DFT results

At the r²SCAN+rVV10 level, a (130)-oriented surface of orthorhombic scandium gold oxide (Sc₃AuO) (Imma, #74) shows a work function Φ of 3.2 eV.

At the r²SCAN level, a (201)-oriented surface of monoclinic scandium titanium nitride (Sc₃Ti₂N₄) (C2/m, #12) shows a γ_surf of 1.9 J/m².

According to HSE06, aluminum nitride (AlN) has a theoretical smallest valence-to-conduction band separation at the same k-point of 5.63 eV. When it is measured, the band gap is 6.2 eV (2H, 300 K).

According to r²SCAN, antiperovskite Mn₃NiN has a volume of 12 Å³/atom. As measured, it has a volume of 11.74 Å³/atom (diffraction).

At the r²SCAN+rVV10, for the best-conducting or the mean polarisation level, TiV6Mo5 (Cmmm) (remark: above a zero of ε1 at 2.80 eV that is too damped to count) shows a lowest plasmon energy (best-conducting or mean polarization) of 11.12 eV.

At the r²SCAN level, hexagonal Li-Eu-Sn compound LiEuSn (P-6m2, #187) (remark: the magnetic order is undecided) shows a maximum local magnetic moment of 6.85 μ_B, a μ_0M of 0.00 T, a magnitude of the spin polarisation P at the Fermi energy of 0.00 % and an energy by which FM order is favored over the best competing order of -12 meV per magnetic atom.

At the PBEsol level, Sc3SeS2 (P63/mmc) shows a modulus of rigidity (G) of 54 GPa and a Young's modulus of 138 GPa.

According to r²SCAN, the (010) surface of TiW4 (C2/m) has a work function Φ of 4.8 eV.